Q: What does PBEsol give for PdFe₃ [Fm-3m, No. 225]?
A: The atomic volume is 12 Å³/atom.
When PdFe3 (Pm-3m) is measured, the volume is 13.91 Å³/atom (diffraction).

Q: What does MACE-MPA-0 (machine-learned potential) give for LaCrGe₃ [P6₃/mmc, No. 194]?
A: The atomic volume is 19 Å³/atom.
In experiments on LaCrGe3 (P63/mmc), the volume is 19.20 Å³/atom (295 K, diffraction).